Calculated properties

[AM05] ε-triiron nitride, ferromagnetic alignment: magnetic moment per atom = 1.43 μB per atom; vs experiment: Fe3N (P6322): saturation moment per atom = 1.5 μB (spontaneous magnetisation)